Computed values

In2Al4N5P in P3m1; WC; density of states within about 0.4 eV of the Fermi energy 0.048 states/eV per atom
Nb3Ru in Pm-3n, -1% [111] uniaxial strain; HSE06 hybrid DFT; average volume per atom 16.7 Å³/atom
PdAl in Cmcm; DFT (PBEsol) (remark: doubtful: the cell isn't fully relaxed); average volume per atom 14.7 Å³/atom
barium metaniobate in Pmma, +1.2% (001) biaxial strain; DFT (PBEsol); average volume per atom 14.2 Å³/atom; vs measured: unstrained BaNb2O6 (P21/c): volume 13.86 Å³/atom (diffraction)
BeZn5S4Te2 in R3; DFT (PBEsol); formation enthalpy -0.61 eV per atom
Cu2VTe3Se in Cm; HSE06+D3(BJ); calculated energy gap 0.00 eV
FeZr2Ga2 in P4/mbm; MS-PBEl; calculated energy gap 0.00 eV
Ba6Ni5O15 in R32, pressure: 6 GPa; HSE06 hybrid DFT; magnetization M 0.08 μB per atom